First-principles data

Within r2SCAN+U, rhombohedral ZnPtCrO3 (R-3m) is found to have a formation energy per atom of -1.60 eV per atom.
Measurements on Cu2Sb (P4/nmm) find a formation enthalpy of -12 kJ/mol (thermochemical compilation). cuprostibite (dicopper antimonide) was studied in r2SCAN, where its formation energy per atom equals 0.03 eV per atom.
Ca2FeRhO6 (P21/c) was studied in r2SCAN+U, where its formation energy per atom equals -2.12 eV per atom.
Within r2SCAN, orthorhombic AlGe5 (Cmmm) is found to have a formation energy per atom of 0.02 eV per atom.